Al3RuTi in P3m1 by DFT (LDA) -> electronic density of states near the Fermi level (within about 0.2 eV) 0.447 states/eV per atom
chloranil (C6Cl4O2), +1.5% equibiaxial strain in (001), other strain components zero by r2SCAN+rVV10 -> calculated direct band gap 1.605 eV
Al3Pt2 in P-3m1 by vdW-DF3-opt1 -> atomic volume 16.0 A^3/atom
ordered Sn0.5Si0.25Ge0.25O2 in Pmma by DFT-PBEsol -> heat of formation -1.91 eV atom⁻¹
LuAgRb2F6 in Fm-3m by DFT-HSE06 -> calculated direct band gap 5.008 eV, median optical transition energy 16.43 eV
TlNiAlF6 in P312, +2.4% biaxial strain in the (0001) plane by DFT-PBEsol -> largest single-site spin moment (m_max) 1.652 μ_B, energy difference ΔE with respect to the unstrained lattice 5.656 meV per atom, half-trace of the in-plane stress tensor (compression negative) 2.530 GPa
Cs2CdZnF6 in Fm-3m by DFT-PBEsol -> VRH shear modulus G 31.17 GPa, aggregate Young's modulus Y (VRH) 81.51 GPa, second-order elastic constant C11 114.4 GPa, second-order elastic constant C12 48.77 GPa, second-order elastic constant C44 30.11 GPa
C13H12N2O2 in P-1, 3 GPa by HSE06+D3(BJ) -> lowest q = 0 optical phonon frequency ν_opt (minus sign if imaginary) 66.25 cm⁻¹
cubic Heusler Mn3Ge in Fm-3m by DFT-PBEsol (remark: doubtful) -> electronic density of states near the Fermi level (within about 0.2 eV) 0.735 states/eV per atom, mean magnitude of the group velocity on the Fermi surface 1.910 10⁵ m/s, spin polarisation near the Fermi level 86.55 %, largest single-site spin moment (m_max) 2.570 μ_B; vs experiment: Mn3Ge (hexagonal, breathing kagome, P63/mmc): ordered moment 2.2 μB (for Mn, 10 K, polarized neutron diffraction)
Ni8Zr in I4/mmm by DFT-r2SCAN -> electronic density of states near the Fermi level (within about 0.2 eV) 0.976 states/eV per atom, spin polarisation near the Fermi level -68.32 %, largest single-site spin moment (m_max) 0.505 μ_B
AlRu6Ni in P4/mmm, at the lattice parameters of NiCu6Al by MACE-MPA-0 (machine-learned potential) -> second-order elastic constant C44 221.5 GPa, ν_VRH 0.361, longitudinal wave velocity of the polycrystalline aggregate 8.085 km/s, polycrystalline shear wave velocity 3.771 km/s, θD from the mean sound velocity 551.3 K
Cu2CdO4 in I41/a, +3% biaxial strain in the (001) plane by DFT-PBEsol -> energy difference ΔE with respect to the unstrained lattice 9.907 meV per atom, half-trace of the in-plane stress tensor (compression negative) 5.183 GPa
SnMnTl4F12 in R-3m, 6 GPa by LAK -> CBM effective mass 3.99 m0
Nb3Si5C8 in P3m1, 2 GPa by DFT-r2SCAN -> electronic density of states near the Fermi level (within about 0.4 eV) 0.326 states/eV per atom
C8H10P2 in P2_1/c by rVV10 (remark: doubtful) -> directional harmonic mean hole mass ⟨1/mh*⟩⁻¹ 3.448 m0
In2Ca in R-3m by SCAN (remark: doubtful: it includes the strain energy of another functional's geometry) -> heat of formation -0.34 eV atom⁻¹